[PBE+D3(BJ)] H4MgZnO4 (space group C2/m), on the lattice of H4MgCdO4: theoretical band gap = 2.7 eV
[optB88-vdW] MoSe3TeZr (space group P3m1), -2.4% (0001) biaxial strain, out-of-plane dimension fixed: theoretical band gap = 0.0 eV
[B3LYP] NaPO3 (space group R-3c): theoretical band gap = 3.8 eV
[r²SCAN] Cr2S3 (space group R-3): theoretical band gap = 0.8 eV [measured: band gap = 0.98 eV (powder, UV-Vis absorption)]
[GLLB-SC] ordered Ge0.5Si0.5O2 (space group Fmmm), at a pressure of 12 GPa: theoretical band gap = 8.4 eV
[HSE06@PBE] BaMoS4 (space group I4_1/a): theoretical band gap = 2.0 eV
[GW (G₀W₀@PBE)] CaF2 (space group Fm-3m), +1% axial strain in the [001] direction: theoretical band gap = 10.3 eV [measured: unstrained CaF2 (Fm-3m): band gap = 11.8 eV]
[GGA-PBEsol] rhombohedral Al4C3 (space group R-3m): theoretical band gap = 1.2 eV [measured: band gap = 2.3 eV (single crystal, optical absorption)]
[GGA-PBEsol] SeV (space group Cmcm), biaxial ε_∥ = +2%, (001) plane: theoretical band gap = 0.3 eV
[HSE03] Mg2Zn4Se3Te3 (space group P3m1): theoretical band gap = 1.5 eV
[B3LYP] h-ScN (space group P63/mmc): theoretical band gap = 1.9 eV [measured: ScN (Fm-3m): band gap = 0.9 eV]
[GGA-PBEsol] Ba10Br4ClP5 (space group R-3m): theoretical band gap = 1.1 eV
[SCAN] ZnCl2, sheet: theoretical band gap = 5.3 eV
[rSCAN] rutile NiF2 (space group P42/mnm), +1.6% biaxial strain in the (001) plane: theoretical band gap = 3.2 eV [measured: unstrained NiF2 (P42/mnm): band gap = 9.0 eV]
[LAK] O4TaV (space group I4_1md): theoretical band gap = 0.7 eV
[GGA-PBE] Ga2LaPd (space group Cmmm), -2% axial strain in the [001] direction: theoretical band gap = 0.0 eV
[vdW-DF-C09] As3GaIn4P2 (space group R3m): theoretical band gap = 0.0 eV
[HSE06@PBE] Bi2SnTe4, free-standing 2D crystal: theoretical band gap = 1.0 eV
[mBJ] As3O14PSi2 (space group P1): theoretical band gap = 4.5 eV
[SCAN] Pb2SeTe (space group Pmc21) (remark: doubtful: the gap is so narrow that the bands may be crossed or inverted): theoretical band gap = 0.1 eV [measured: PbSe0.5Te0.5 (alloy, Fm-3m): band gap = 0.3 eV (300 K, optical gap)]
[HSE06@PBE] BaPSe3 (space group P2_1/c), +1.6% axial strain in the [001] direction: theoretical band gap = 3.1 eV
[HSE06@PBE] BaSrZr2O6 (space group Cmcm): theoretical band gap = 5.3 eV
[DFT-LDA] AlB7N8 (space group Cm): theoretical band gap = 1.6 eV
[HSE03] Cu2GaInO4 (space group P-3m1), +2.4% (10-10) biaxial strain, out-of-plane dimension fixed: theoretical band gap = 1.2 eV